Computed values

Within HSE06 hybrid DFT, YFeW2O8 in #2 is found to have a calculated band gap of 0.8 eV. Within r2SCAN meta-GGA, SrRhZn in #62 is found to have a calculated band gap of 0.0 eV. In the lab, GaAl2N3 (alloy, P63mc) shows a band gap of 4.87 eV (film, optical transmittance and reflectance). Within GW (G0W0 from r2SCAN), GaAl2N3 in #9 is found to have a calculated band gap of 5.2 eV. Within r2SCAN+rVV10, NaTl2RhCl6 in Fm-3m is found to have a calculated band gap of 1.7 eV. CsAgVBr6 in #5 was studied in HSE06 hybrid DFT, where its calculated band gap equals 1.1 eV. Within r2SCAN meta-GGA, Ba3Pd2Ga9 in #71 is found to have a calculated band gap of 0.0 eV. CaZr(PO4)2 in #62 was studied in HSE06 hybrid DFT, where its calculated band gap equals 6.3 eV. Within HSE06 hybrid DFT, AgFe2I2Br6 in #2 is found to have a calculated band gap of 1.1 eV. Within r2SCAN meta-GGA, Mg5In5Sn2 in C2/m is found to have a calculated band gap of 0.0 eV. Within r2SCAN meta-GGA, Ag3SbS4 in #121 is found to have a calculated band gap of 0.5 eV. La6N5 in #12 was studied in HSE06 hybrid DFT, where its calculated band gap equals 0.0 eV. Within HSE06 hybrid DFT, Eu4Sb2O in I4/mmm is found to have a calculated band gap of 0.0 eV. Within r2SCAN meta-GGA, LaCu4P2 in R-3m is found to have a calculated band gap of 0.0 eV. Rb3AsSe16 in #203 was studied in HSE06 hybrid DFT, where its calculated band gap equals 1.8 eV. In experiments on SnNb2O6 (C2/c), the band gap is 2.3 eV. Within HSE06 hybrid DFT, SnNb2O6 in R3 is found to have a calculated band gap of 3.2 eV. Li2TlReCl8 in #2 was studied in HSE06 hybrid DFT, where its calculated band gap equals 0.8 eV. Within HSE06 hybrid DFT, HfTe2 in #186 is found to have a calculated band gap of 0.1 eV. Within HSE06 hybrid DFT, CsAgBrF in #186 is found to have a calculated band gap of 3.4 eV. Within r2SCAN+rVV10, KAgPuTe3 in #63 is found to have a calculated band gap of 0.1 eV. Rb2CoCl5 in #10 was studied in HSE06 hybrid DFT, where its calculated band gap equals 1.7 eV. Tl3CeBi2Se6 in C2/m was studied in HSE06 hybrid DFT, where its calculated band gap equals 1.3 eV. Within GW (G0W0 from r2SCAN), α-CaAlF5 is found to have a calculated band gap of 12.4 eV. TiVMoAl in #216 was studied in HSE06 hybrid DFT, where its calculated band gap equals 0.0 eV. C15H12ClN3O5 in P21 was studied in HSE06 hybrid DFT, where its calculated band gap equals 2.4 eV. Rb2Pd3P2 in #5 was studied in r2SCAN+rVV10, where its calculated band gap equals 0.0 eV. K4TlBr5 in Immm was studied in HSE06 hybrid DFT, where its calculated band gap equals 4.4 eV. Within HSE06 hybrid DFT, Ba3ScRhO6 in #167 is found to have a calculated band gap of 4.0 eV. Within HSE06 hybrid DFT, DyCl3 in #63 (remark: 4f levels left out) is found to have a calculated band gap of 4.8 eV. Ce2Br5 in #11 was studied in HSE06 hybrid DFT, where its calculated band gap equals 0.9 eV. Mn3Sb(PO4)4 in #8 was studied in HSE06 hybrid DFT, where its calculated band gap equals 0.6 eV. Within HSE06 hybrid DFT, IrPt2Cu in Cmmm is found to have a calculated band gap of 0.0 eV. La2(HPO3)3·H2O in #15 was studied in HSE06 hybrid DFT, where its calculated band gap equals 7.2 eV.